{"compound": "La₆MoO₁₂", "space_group": "R3̄", "system": "under 2 GPa", "method": "PBEsol", "static dielectric constant κ": 26.9}
{"compound": "BaCaAg₂Te₂F₂", "space_group": "P4mm", "system": "with the lattice vectors of BaSrAg₂Te₂F₂", "method": "HSE06", "calculated VBM–CBM gap [eV]": 2.07}
{"compound": "CdZn4S2Te3", "space_group": "Cm", "method": "PBEsol", "conduction-band effective mass [m_0]": 0.10}
{"compound": "TiFe₅", "space_group": "F4̄3m", "system": "under 5 GPa", "method": "OFR2", "net magnetic moment μ [μ_B/atom]": 1.67}
{"compound": "CaHf₂Pt₂", "space_group": "I4/mmm", "method": "PBEsol", "E_f [eV per atom]": -0.83}
{"compound": "Li₂ZnSiS₂Te₂", "space_group": "C2", "method": "HSE06", "calculated VBM–CBM gap [eV]": 2.71}
{"compound": "PbSi₃CGe₃", "space_group": "Amm2", "method": "LDA", "min. optical phonon freq. at Γ (imag. as negative) [1/cm]": 52.96}
{"compound": "Sc2TiGa", "space_group": "P4/mmm", "method": "HSE06", "density of electronic states g(E) within roughly 0.2 eV on either side of the Fermi level [states/eV per atom]": 0.697, "average electron speed at the Fermi level [10⁵ m/s]": 4.253, "Voigt–Reuss–Hill shear modulus [GPa]": 50.88, "VRH-averaged elastic modulus E [GPa]": 127.0, "c11 [GPa]": 148.0, "c12 [GPa]": 27.53}
{"compound": "MgCd₂SSe₂", "space_group": "Cmc2₁", "method": "PBEsol", "conduction-band effective mass [m_0]": 0.14}
{"compound": "Mg₂PN₃", "space_group": "Cmc2₁", "system": "+1% strain applied along the [001] axis", "method": "SCAN+rVV10", "volume [Å³ per atom]": 10.7, "lab value": "unstrained Mg2PN3 (Cmc21): volume = 10.87 Å³/atom (diffraction)"}
{"compound": "La2Fe2Al2C", "space_group": "C2/m", "system": "+0.8% biaxial strain in the (001) plane", "method": "optB88-vdW", "density of electronic states g(E) within roughly 0.2 eV on either side of the Fermi level [states/eV per atom]": 0.697}
{"compound": "Zr3V2NbN6", "space_group": "P3m1", "method": "HSEsol", "calculated VBM–CBM gap [eV]": 0.00}
{"compound": "NbPdGeSi", "space_group": "Pmn21", "method": "PBEsol", "remark": "without LO-TO splitting", "top zone-centre optical mode [1/cm]": 361}
{"compound": "In₂STe₂", "space_group": "I4₁md", "method": "PBEsol", "E_f [eV per atom]": -0.29}
{"compound": "CaMg3La2", "space_group": "P4/mmm", "method": "PBEsol", "volume [Å³ per atom]": 30.0}
{"compound": "Ba₂YAlO₅", "space_group": "Imma", "method": "SCAN+rVV10", "remark": "doubtful: it includes the strain energy of another functional's geometry", "E_f [eV per atom]": -3.46}